Formula; Symmetry; Case; measured; Functional; Remark; Result
zinc-blende tin carbide; -; -; -; LDA; -; V/N 15.5 A^3/atom
Ba2SnPbO6; C2/m; +1% uniaxial strain along [100]; -; PBEsol; -; lowest zone-center optical phonon frequency (negative if imaginary) 44.82 cm^-1
CsK₄CuO₂Se; P4/mmm, no. 123; -; -; r²SCAN; without LO-TO splitting; ω_max(Γ) 637 cm^-1
Ca₂H₂O₂ClBr; P3m1, no. 156; -; -; r²SCAN; -; εs 6.8
Mo₄IrPt₃; Amm2, no. 38; -; -; r²SCAN; -; formation enthalpy -0.36 eV/atom
ordered Mg₀.₂₅Cd₀.₅Zn₀.₂₅O; Imma, no. 74; -; -; HISS+SOC; -; calculated bandgap energy 2.86 eV
AgCuHgGeSe₄; I4̄, no. 82; (100)-plane biaxial strain: -1%; -; PET-MAD-S 1.6+D3(BJ) (machine-learned potential); without LO-TO splitting; ω_max(Γ) 257 cm^-1
Zn₂CdO₃; Cmc2₁, no. 36; -; -; r2SCAN+rVV10; -; formation enthalpy -1.51 eV/atom
niobium diarsenide; C2/m, no. 12; (100)-plane biaxial strain: -3%; -; PET-OMat-S (machine-learned potential); -; "E(ε) − E(0) 21.86 meV atom⁻¹; average in-plane stress (tensile positive) -6.516 GPa"
ordered Cd₀.₈Zn₀.₂Se₀.₄Te₀.₆; Imm2, no. 44; -; -; HSE06; -; formation enthalpy -0.66 eV/atom
La₂RuPtSi₆; Amm2, no. 38; -; -; LDA; -; V/N 17.6 A^3/atom
TiTa2NbC4; Pmm2; -; -; MACE-MPA-0 (machine-learned potential); -; formation enthalpy -0.72 eV/atom
Fe2Zn2Ge; P-3m1; -; -; PBEsol; -; formation enthalpy 0.01 eV/atom
Ti₄Mn; I4/m, no. 87; -; -; HSE06; -; calculated bandgap energy 0.00 eV
Ti₂GaN; R3m, no. 160; -; -; PBEsol; -; "bulk resistivity × MFP, directional mean 15.06 10⁻¹⁶ Ω m²; basal-plane ρλ 13.41 10⁻¹⁶ Ω m²; (ρλ)_c 19.98 10⁻¹⁶ Ω m²; ν (Hill average) 0.218; polycrystalline longitudinal sound velocity 7.455 km s⁻¹; speed of sound (shear waves, polycrystal) 4.475 km s⁻¹"
Bi₂Se₂Te; Immm, no. 71; -; Bi2Se2Te (R-3m): volume 29.43 Å³/atom (diffraction); GFN1-xTB (tight binding); -; V/N 29.8 A^3/atom